compound	symmetry	case	theory	remark	result	lab value
Sc2InAl2N5	Imm2, #44	-	DFT-PBEsol	-	minimum optical phonon frequency ω_min at the Γ point (imaginary modes negative) -65.97 1/cm	-
Co2Ni2PdPt5Cu6	P1, #1	-	DFT-r2SCAN	-	magnetization M 0.40 μB/atom	-
PdAl3	Pnma, #62	neutral missing Al atom (site 2 of 2), periodic cell with 32 atoms	SCAN+rVV10	-	mean density of states in a window of roughly ±0.4 eV centred on EF 0.300 states/eV per atom	-
AlGaSeSTe	Cc, #9	-	HSE12	-	computed band gap 3.11 eV	-
CuAs2Se	P3m1, #156	isolated sheet, 2L	rVV10	-	computed band gap 0.00 eV	-
Cu4ZnCdGe2Te8	C2, #5	-	DFT-r2SCAN	-	mixing energy relative to Cu2CdGeTe4 and Cu2ZnGeTe4 in the C2 structure 2.560 meV per atom	-
(110) BaAg3Sb2 surface	C2/m, #12	film thickness 4.4 Å	DFT-r2SCAN	-	⟨dNN⟩ 2.858 Å; extent of the slab's atomic coordinates along the surface normal 2.885 Å; minimum distance between any two atoms 2.727 Å	-
G-phase MnAl12	-	Tl dopant on an Al site, 8.33% Tl substitution	vdW-DF-cx	-	mean density of states in a window of roughly ±0.4 eV centred on EF 0.325 states/eV per atom	-
ScAg2InO4	P-3m1, #164	-	HSE12s	-	computed band gap 2.44 eV	-
Ag3AsS4	I-42m	-	PET-OMat-S+D3(BJ) (machine-learned potential)	-	enthalpy of formation -0.12 eV per atom	-
Y2Sc2O	P4/mmm, #123	-	MS1	-	mean density of states in a window of roughly ±0.4 eV centred on EF 1.008 states/eV per atom	-
D022 VAl3	I4/mmm	Ru substituting for Al (site 2 of 2), 1 in 27	DFT-HSE06	-	substitution energy E_sub 1.01 eV	-
CaLaAuGe	F-43m, #216	-	DFT-HSE06	-	mean density of states in a window of roughly ±0.4 eV centred on EF 0.226 states/eV per atom	-
(100) CaZn3Ga surface	I4mm, #107	film thickness 8.3 Å	r2SCAN+rVV10	-	mean density of states in a window of roughly ±0.2 eV centred on EF 0.374 states/eV per atom	-
Ru2RhAl3	P-3m1, #164	neutral missing Ru atom, periodic cell with 36 atoms	DFT-r2SCAN	-	average displacement of first-nearest-neighbor atoms away from the defect site 0.018 Å; maximum displacement of a host atom from its unrelaxed position 0.045 Å	-
Au5Ag2Cu	I4/mmm, #139	-	PET-OMAD-S (machine-learned potential)	-	enthalpy of formation -0.04 eV per atom	-
SrHg3	P63/mmc	(0001) surface, 10.2 Å film	DFT-PBEsol	doubtful	mean density of states in a window of roughly ±0.2 eV centred on EF 0.545 states/eV per atom	-
Ni7GaAs2	I4/mmm, #139	-	DFT-r2SCAN	-	mean density of states in a window of roughly ±0.2 eV centred on EF 0.444 states/eV per atom	-
Ge3P4	P-43m, #215	-	DFT-r2SCAN	-	a 5.227 Å	-
LaAuGaAl2	-	(100) surface slab, ~9 Å thick ({100} of the parent tetragonal lattice), outermost Al replaced by Sn	DFT-r2SCAN	-	mean density of states in a window of roughly ±0.2 eV centred on EF 0.373 states/eV per atom	-
(100) TiNi3Al4 surface	I4/mmm, #139	film thickness 9.7 Å	DFT-r2SCAN	-	specific surface energy 1.86 J/m^2	-
InGaZnO4	R3m	Se substituting for Ga, 1 in 4	DFT-PBEsol	-	total spin magnetic moment of the cell 0.999 μ_B; largest atomic spin magnetic moment 0.399 μ_B	-
MgGa2	I4/mmm, #139	-	r2SCAN+SOC	-	V/N 18.4 Å3/atom	MgGa2 (P63/mmc): volume = 19.01 Å³/atom (diffraction)
Zr4NbC4	I4/m	(001) surface, 4.7 Å film	DFT-r2SCAN	-	⟨dNN⟩ 2.199 Å; extent of the slab's atomic coordinates along the surface normal 2.302 Å; minimum distance between any two atoms 2.191 Å	-
(110) MgNiN surface	P4/mmm, #123	film thickness 11.0 Å	DFT (LDA)	doubtful: it includes the strain energy of another functional's geometry	specific surface energy 1.03 J/m^2	-
L12 TiIr3	Pm-3m	W substituting for Ir, 4.17% W	DFT-PBEsol	-	a 3.842 Å; average nearest-neighbor distance at the 12-coordinate dopant site 2.734 Å; ΔV/V (per-atom volumes) 0.692 %	-
V12Zn3HgN2	I4mm	-	SevenNet-0 (machine-learned potential)	-	V/N 13.0 Å3/atom	-
AuCu2Zn	Pmm2, #25	Ga dopant on a Zn site, 1 out of 8	vdW-DF2	doubtful: it includes the strain energy of another functional's geometry	substitution energy E_sub 0.32 eV	-
Mo3Si4	I4/mmm, #139	neutral antisite Si on the Mo sublattice (14-fold site), periodic cell with 35 atoms	DFT-r2SCAN	-	average displacement of first-nearest-neighbor atoms away from the defect site 0.012 Å; maximum displacement of a host atom from its unrelaxed position 0.046 Å	-
K2UO4	I4/mmm	(001) surface, 19.8 Å film	MACE-MPA-0 (machine-learned potential)	-	specific surface energy 0.16 J/m^2	-
CsNaSe	P4/nmm	neutral Na vacancy, 24-atom cell	DFT-HSE06	-	computed maximum gap around the Fermi energy 2.792 eV; computed electronic gap between occupied and empty levels 0.000 eV; total spin magnetic moment of the cell 1 μ_B; largest atomic spin magnetic moment 0.139 μ_B	-
(110) pyrite-type RhO2 surface	-	film thickness 10.2 Å	DFT-PBEsol	-	workfunction 5.57 eV	-